At the DD-r2SCANH level, NaLiSe (P4/nmm) shows a calculated band-gap energy of 4.36 eV.
According to AK13, SrCaMgS3 (C2/c) has a calculated band-gap energy of 4.21 eV.
At the r2SCAN0 level, Cs2TlInTe2 (Pm) (1 + 1 superlattice) shows a calculated band-gap energy of 2.45 eV.
Experiment gives BiTeI (P3m1) an optical gap of 0.39 eV (295 K, absorption). According to MS-PBEl, BiTeI (bismuth tellurium iodide) (C2/m) has a calculated band-gap energy of 1.10 eV.
At the HSE06 level, Lu2TiNbGe2 (P-4m2) shows a calculated band-gap energy of 0.00 eV.
At the HSE06 level, antifluorite dilithium telluride shows a calculated band-gap energy of 3.16 eV.
At the r2SCAN+D3(BJ) level, OsHI6 (C2/m) (at 2 GPa) shows a calculated band-gap energy of 0.00 eV.
As measured, unstrained GaPO4 (P3121) has a band gap of 7.1 eV. At the HSE06 level, GaPO4 (gallium(III) phosphate) (I-4) (+1.5% [110] uniaxial strain, lateral dimensions fixed) shows a calculated band-gap energy of 6.84 eV.